optPBE-vdW gives the Au-Al compound Au3Al (Fmmm) a volume of 17.5 Å³ per atom.

r2SCAN predicts that a Re substitutional on Au in Nb-Au compound NbAu2 (P6/mmm) (8.33% Re substitution) has a lattice constant a of 4.640 Å, a lattice constant c of 2.772 Å, a mean distance from the doped site to its 11 nearest neighbours of 2.817 Å and a change in volume per atom of 0.141 %.

PBEsol gives BaPtTe (barium platinum telluride) (Cmcm) a volume of 28.1 Å³ per atom.

r2SCAN predicts that Sn substituting for Mg (next to 4 Mg and 4 Zr) in Mg2ZrRh (F-43m) (1 in 16) has a density of states within about 0.4 eV of the Fermi level of 0.727 states/eV per atom.

r2SCAN predicts that Y4SiSeS2 (P2/m) has a lattice constant a of 6.930 Å, a lattice constant b of 4.012 Å and a lattice constant c of 7.000 Å.

r2SCAN gives Hf2Zr10AlGaSb4 (Imm2) a mean distance from Al to its 6 nearest neighbours of 2.722 Å.

LDA predicts that Ni substituting for Li in a sheet of LiH2N (12.5% Ni) (remark: doubtful: the cells may differ in a second way, such as a distortion that only some of them made, so their differences needn't come from the stated change) has an ionization potential of 3.28 eV.

r2SCAN gives a (010) slab of Ga2AlAsSe3 (Cm) (film 7.7 angstroms in thickness) (remark: doubtful: the cells may differ in a second way, such as a distortion that only some of them made, so their differences needn't come from the stated change) an ionization potential of 6.21 eV.

r2SCAN+SOC gives Lu substituting for Y (next to 2 Ir and 4 Te) in Y4IrTe3 (Cmmm) (1 in 16) a density of states within about 0.4 eV of the Fermi level of 0.570 states/eV per atom.

HSE06 predicts that chalcopyrite ZnGeP2 (I-42d) has a theoretical widest gap near the Fermi level of 1.933 eV and a theoretical gap between filled and empty levels of 1.933 eV. Experimentally, it has a band gap of 2.2 eV.

HISS gives the (100) surface of Zn5S2SeTe2 (I-4m2) (8.1 Å film) an electron affinity of 3.26 eV.

optB86b-vdW gives Pd substituting for Al in β-Al2TiO5 (Cmcm) (25% Pd) a net spin moment of the cell of 1 μB and a largest spin moment on one atom of 0.561 μB.

PBEsol gives Sc6P2Te3S (P-1) a density of states within about 0.4 eV of the Fermi level of 0.440 states/eV per atom.

SOGGA predicts that a (101) slab of Hf-Ni-Al compound Hf4NiAl (P4/mcc) (film 6.1 angstroms in thickness) has a density of states within about 0.2 eV of the Fermi level of 1.223 states/eV per atom.

r2SCAN+SOC predicts that a Cd substitutional on Sb in Cu4InSb (copper indium antimonide) (F-43m) (1 of 4 replaced) (remark: doubtful) has a substitution energy of -0.89 eV.

SG4 gives a neutral Ge-on-Mg antisite in Mg3CuAl3Ge2 (P31m) (27-atom cell, from the pure elements) (remark: doubtful: it includes the strain energy of another functional's geometry) a defect formation energy of 0.73 eV.

HSE06 gives a (110) slab of Mo-Rh-Zn compound MoRh2Zn (P4/mmm) (film 3.9 angstroms in thickness) (remark: doubtful: it includes the strain energy of another functional's geometry) a surface energy of 2.39 J/m².

LDA predicts that Ca2SnSb2 (calcium tin antimonide) (C2/m) has a theoretical band gap of 0.00 eV.

HSE06 gives a (11-20) slab of Na2TiTeO6 (R-3) (film 8.1 angstroms in thickness) a mean distance to the nearest neighbour of 1.929 Å, a distance between the film's outermost nuclei of 7.681 Å and a shortest distance between two atoms of 1.668 Å.

EAM (force field) gives the Co-Ni-Cu compound Co2NiCu (I-4m2) a volume of 11.2 Å³ per atom.

HSEsol predicts that a (110) slab of Co-Ni compound Co2Ni3 (I4/mmm) (film 3.4 angstroms in thickness) (remark: doubtful: the run may have ended in a false, metastable or unconverged electronic or spin state) has a work function of 4.67 eV.

r2SCAN predicts that the Ba-Au compound BaAu5 (P6/mmm) has a volume of 23.2 Å³ per atom. Experiment gives it a volume of 21.23 Å³/atom (diffraction).

rVV10 predicts that a 2D sheet of zirconium disulphide (R-3m) (3L) has a cleavage energy of 0.37 J/m².

LDA predicts that a Ge substitutional on In in InGa5S6 (indium gallium sulfide) (P3m1) (1 of 4 replaced) (remark: doubtful: the moment doesn't fit the electron count, so bands are partly filled on this k-mesh) has a theoretical widest gap near the Fermi level of 0.530 eV and a theoretical gap between filled and empty levels of 0.000 eV.

PET-OMAD-S (machine-learned potential) gives an Ag substitutional on Ti in Ti2InN MAX phase (1 of 16 replaced) a substitution energy of 3.21 eV.

PBEsol+DMFT gives the Pd-Fe-Cu-Ni compound PdFe2Cu2Ni2 (P-1) a largest lasting moment of a d shell in the paramagnet of 2.555 μB and a largest instantaneous moment of a d shell of 2.757 μB.

PBEsol predicts that a (11-20) slab of Ba-Cu-Al compound BaCu2Al (R-3m) (film 12.8 angstroms in thickness) has a surface energy of 1.00 J/m².

mBEEF predicts that a Mg substitutional on Ca in Ca2PdCuP2 (calcium palladium copper phosphide) (P-6m2) (1 of 18 replaced) (remark: doubtful: it includes the strain energy of another functional's geometry) has a substitution energy of 1.67 eV.

HSE06 predicts that YAgAl (P-62m) has a theoretical band gap of 0.00 eV.

vdW-DF2 gives the (110) surface of Hf2VPt (P4/mmm) (6.9 Å film) (remark: doubtful: it includes the strain energy of another functional's geometry) a surface energy of 1.61 J/m².

HSE06+D3(BJ) predicts that a 2D sheet of niobium(IV) telluride (P63/mmc) (1-layer-thick film) (remark: doubtful: it includes the strain energy of another functional's geometry) has an energy of formation of -0.26 eV per atom.

PBEsol predicts that a neutral Zr vacancy defect in Zr-Co-Cu compound Zr3Co2Cu3 (P31m) (24 atoms per supercell, pure elements as reference) has a defect formation energy of 3.59 eV.